Computed values

VCr(110) in Imma, no. 74, 7.0 Å thick film | DFT-LDA | work function Φ 3.90 eV
Pt5Al(100) in C2/m, no. 12, 11.5 Å thick film | BEEF-vdW | work function Φ 5.54 eV
Pt2PdGe4 in R-3m, (11-20) surface, 7.9 Å film | AM05 | work function Φ 4.51 eV
Ca5Au4In(101) in P4/mmm, no. 123, 10.5 Å thick film | GGA-PBEsol | work function Φ 3.44 eV
Hf2Pt3(001) in I4/mmm, no. 139, 7.3 Å thick film | HSE06 hybrid DFT (remark: doubtful) | work function Φ 5.09 eV
Hf2Zn3(001) in Cmcm, no. 63, 4.2 Å thick film | r2SCAN meta-GGA | work function Φ 4.02 eV
TiAs (titanium arsenide) in P213, no. 198, (001) facet, 7.5 Å thick film | r²SCAN+SOC | work function Φ 4.02 eV
Ta4NbC5, (001) film, about 9 Å thick, with Hf for the outermost Ta | r2SCAN meta-GGA | work function Φ 3.28 eV
Ti2VSn, slab model of the (110) surface, thickness: approx. 12 Å, indexing: ordered cell, substitution: Si for outermost Sn | r2SCAN meta-GGA (remark: doubtful: the cells may be in different spin or electronic states, so their differences needn't come from the stated change) | work function Φ 4.19 eV
hcp Al in P63/mmc, (10-11) surface, 10.9 Å film | HSEsol | work function Φ 4.16 eV [experiment: Al (fcc, Fm-3m): work function = 4.08 eV]
MgPtIn in F-43m, (110) surface, 13.4 Å film | GGA-PBEsol | work function Φ 4.05 eV
Ta2W, slab model of the (110) surface, ≈9-Å-thick layer, film plane {611} in the underlying cubic frame, outermost W exchanged for Nb | r2SCAN meta-GGA | work function Φ 3.48 eV
WPd4, slab model of the (001) surface, thickness ~8 Å, Pt replacing the outermost Pd atoms | MGGAC | work function Φ 5.31 eV
Pt2Pd2Sn, slab model of the (100) surface, approximately 9 Å in thickness, {100}-oriented in the parent tetragonal frame, copper in place of the outermost palladium | vdW-DF-C09 | work function Φ 4.73 eV
Au6Cu5In(001) in P2/m, no. 10, 19.9 Å thick film | HSE06 hybrid DFT (remark: doubtful: the differences between the cells may be largely numerical noise or rounding) | work function Φ 4.87 eV
DyTiGe, slab model of the (001) surface, thickness ~8 Å, Lu replacing the outermost Dy atoms | GGA-PBEsol | work function Φ 3.11 eV
Hf2RuRh(110) in P4/mmm, no. 123, 6.8 Å thick film | r2SCAN meta-GGA | work function Φ 4.32 eV
CoGe2 (cobalt digermanide) in I4/mcm, no. 140, (101) facet, 3.8 Å thick film | HSEsol | work function Φ 4.84 eV
ZrCoZn(10-10) in P-62m, no. 189, 5.9 Å thick film | rVV10 | work function Φ 4.00 eV
Pd4CuIn(110) in C2/m, no. 12, 10.4 Å thick film | v2-sregTM | work function Φ 4.75 eV
W4Ni3(010) in Cm, no. 8, 5.3 Å thick film | r2SCAN meta-GGA (remark: doubtful: the cells may differ in a second way, such as a distortion that only some of them made, so their differences needn't come from the stated change) | work function Φ 4.29 eV
ZrCo2P2 in P-3m1, (11-20) surface, 7.3 Å film | DFT-LDA | work function Φ 4.66 eV
TiTe2 (titanium ditelluride) in P63mc, no. 186, ultrathin sheet, N = 4 layers | DFT-LDA | work function Φ 5.11 eV [experiment: TiTe2 (1T-CdI2 type, P-3m1): work function = 5.5 eV ((001) face, very-low-energy electron diffraction)]
Y7Pd2S2(010) in Imm2, no. 44, 14.9 Å thick film | r²SCAN+SOC | work function Φ 3.63 eV
SrSc4Zn5(110) in P4/mmm, no. 123, 9.6 Å thick film | HSE06 hybrid DFT | work function Φ 3.53 eV
Ni4Zn(10-11) in R-3m, no. 166, 8.6 Å thick film | HISS (remark: doubtful: the cells may be in different spin or electronic states, so their differences needn't come from the stated change) | work function Φ 4.25 eV
LaTaSi3, slab model of the (11-20) surface, thickness: approx. 9 Å, indexing: ordered cell, substitution: Ga for outermost Si | HISS | work function Φ 4.38 eV
SrZn2Sn2(100) in P21/m, no. 11, 9.4 Å thick film | rev-vdW-DF2 | work function Φ 3.88 eV
WVO4(010) in Pmn21, no. 31, 9.4 Å thick film | MVS | work function Φ 5.56 eV
Ti4AgZn, (110) film, about 8 Å thick | r2SCAN meta-GGA (remark: doubtful: the cells may be in different spin or electronic states, so their differences needn't come from the stated change) | work function Φ 4.23 eV
Mg2Au9(001) in C2/m, no. 12, 18.7 Å thick film | GGA-PBEsol | work function Φ 4.94 eV
Mg4CuZn, slab model of the (100) surface, ~13 Å thick | DFT-LDA | work function Φ 3.62 eV